Volume: theory against experiment

### CsAu(SO4)2 (P21/c)
| source | value | notes |
|---|---|---|
| r²SCAN | 16.53 Å³/atom | calculated |
| lab | 16.11 Å³/atom | diffraction |

### BaSbSe2F (P-1)
| source | value | notes |
|---|---|---|
| r2SCAN+rVV10 | 27.06 Å³/atom | calculated |
| lab | 26.88 Å³/atom | 293 K, diffraction |

### ScNiGa2 (Cmcm)
| source | value | notes |
|---|---|---|
| r²SCAN | 15.29 Å³/atom | calculated |
| HSE06 | 15.41 Å³/atom | calculated |
| PBE | 15.73 Å³/atom | calculated |
| PBEsol | 15.04 Å³/atom | calculated |
| HISS | 15.2 Å³/atom | calculated |
| lab | 15.59 Å³/atom | diffraction |

### C22H8NiO6S12 (P21/c)
| source | value | notes |
|---|---|---|
| LDA | 12.93 Å³/atom | calculated |
| r2SCAN+D3(BJ) | 14.03 Å³/atom | calculated |
| MACE-MPA-0+D3(BJ) (machine-learned potential) | 14.93 Å³/atom | calculated |
| rVV10 | 14.1 Å³/atom | calculated |
| lab | 14.38 Å³/atom | 290 K, diffraction |

### sumanene (C21H12)
| source | value | notes |
|---|---|---|
| r2SCAN+rVV10 | 8.84 Å³/atom | calculated |
| lab | 9.36 Å³/atom | 296 K, diffraction |
| lab | 9.11 Å³/atom | 100 K, diffraction |
| lab | 9.33 Å³/atom | 277 K, diffraction |

### La3MnGaS7 (P63)
| source | value | notes |
|---|---|---|
| r²SCAN | 23.07 Å³/atom | calculated |
| lab | 22.68 Å³/atom | diffraction |

### C3H7CoNO7 (P212121)
| source | value | notes |
|---|---|---|
| r2SCAN+U+rVV10 | 9.91 Å³/atom | calculated |
| lab | 10.21 Å³/atom | 293 K, diffraction |

### C4H5CdN2O4P (P21/c)
| source | value | notes |
|---|---|---|
| r2SCAN+rVV10 | 10.63 Å³/atom | calculated |
| lab | 11.02 Å³/atom | 293 K, diffraction |

### C2H6K3O8P (P-1)
| source | value | notes |
|---|---|---|
| r2SCAN+rVV10 | 11.87 Å³/atom | calculated |
| lab | 12.35 Å³/atom | 296 K, diffraction |

### KNH2 (P21/m)
| source | value | notes |
|---|---|---|
| rev-vdW-DF2 | 13.1 Å³/atom | calculated |
| WC | 12.64 Å³/atom | calculated |
| PBEsol | 12.85 Å³/atom | calculated |
| PET-OMat-S (machine-learned potential) | 13.85 Å³/atom | calculated |
| optB88-vdW | 13.07 Å³/atom | calculated |
| lab | 13.86 Å³/atom | diffraction |

### cadmium chlorapatite (Cd5(PO4)3Cl)
| source | value | notes |
|---|---|---|
| r²SCAN | 12.74 Å³/atom | calculated |
| lab | 12.42 Å³/atom | diffraction |

### Ag(BF4)F (P4/n)
| source | value | notes |
|---|---|---|
| PBE | 13.85 Å³/atom | calculated |
| r²SCAN | 12.63 Å³/atom | calculated |
| PBEsol | 12.77 Å³/atom | calculated |
| r2SCAN+rVV10 | 12.21 Å³/atom | calculated |
| SevenNet-l3i5 (machine-learned potential) | 13.6 Å³/atom | calculated |
| lab | 12.86 Å³/atom | diffraction |